Computed values

Q: What does DFT-HSE06 give for CuIn2PSe2 (I-4m2)?
A: The calculated bandgap is 0.82 eV.

In the lab, GeP (C2/m) shows a band gap of 0.9 eV.
Q: What does r2SCAN+D4 give for monoclinic GeP?
A: The calculated bandgap is 0.79 eV.

In the lab, Mg2SiO4 (Pnma) shows a band gap of 7.8 eV (forsterite).
Q: What does an optimally tuned hybrid give for forsterite (Mg2SiO4) (Pnma)?
A: The calculated bandgap is 8.71 eV.

Task: estimate the HSE06+D3 result for W(N3)6 (P-3).
Answer: calculated bandgap 2.83 eV

Q: What does DFT-HSE06 give for K2Cd(CO3)2 (R-3m)?
A: The calculated bandgap is 4.56 eV.

Q: What does GW (G0W0@r2SCAN) give for CuTiPS5 (P-1) (start: r²SCAN)?
A: The calculated bandgap is 1.65 eV.

Task: estimate the TASK result for InSiO3 (P-31m).
Answer: calculated bandgap 4.53 eV

Q: What does DFT-HSE06 give for BaMn2O4 (P21/m)?
A: The calculated bandgap is 3.14 eV.